Task: estimate the TASK result for AgNaSe [F4̄3m].
Answer: hole eff. mass (directional harmonic avg.) 0.390 m₀

Task: estimate the HSE result for AlGaNP [Pmc2₁] (external pressure of 3 GPa).
Answer: calculated min. direct gap 1.269 eV

Q: What does HSE give for ZrAuCu4 [F-43m] (remark: doubtful: it includes the strain energy of another functional's geometry)?
A: The formation energy is -0.27 eV/atom.

Q: What does r²SCAN give for MoS₅Se₃V₃ [P3m1] (at the lattice parameters of W₃MoS₅Se₃)?
A: The net magnetization is 0.24 Bohr magnetons per atom.

Task: estimate the r²SCAN result for NaLi2WO3F3 [R3].
Answer: hole eff. mass (directional harmonic avg.) 4.060 m₀, highest Γ-point phonon frequency of the simulation cell 938.1 1/cm and mixing enthalpy with respect to R3 Na₃WO₃F₃ and R3 Li₃WO₃F₃ -1.897 meV atom⁻¹

Q: What does r2SCAN+SOC give for C₄CdN₄PbS₄ [C2] (remark: doubtful: it relaxed to a cell whose proportions differ from the given one's by over 8%)?
A: The formation energy is 0.06 eV/atom.

Task: estimate the HSE result for SScSe₃TlZn [P1].
Answer: calculated band-gap energy 1.96 eV

Task: estimate the PET-MAD-S 1.6 (machine-learned potential) result for BaCaAg2As2 [P-3m1] (+2% biaxial strain in the (11-20) plane, other dimensions held).
Answer: lowest optical phonon frequency at Γ (imaginary shown as negative) 57.00 1/cm

Task: estimate the r²SCAN result for AlInSe₃SrTe [Aem2].
Answer: electron effective mass 0.28 m₀

Task: estimate the DD-r2SCANH result for CdGa4P4Se [R3m] (+1% uniaxial strain along [0001]).
Answer: calculated min. direct gap 2.219 eV

Task: estimate the evGW@r2SCAN result for CaLi₂Si [F4̄3m].
Answer: calculated min. direct gap 1.719 eV

Q: What does DSH give for AlN [F4̄3m] ((001) plane strained biaxially by +3%)?
A: The calculated min. direct gap is 5.775 eV.
Experimentally, AlN (F-43m) has a smallest direct gap of 5.93 eV (film, spectroscopic ellipsometry).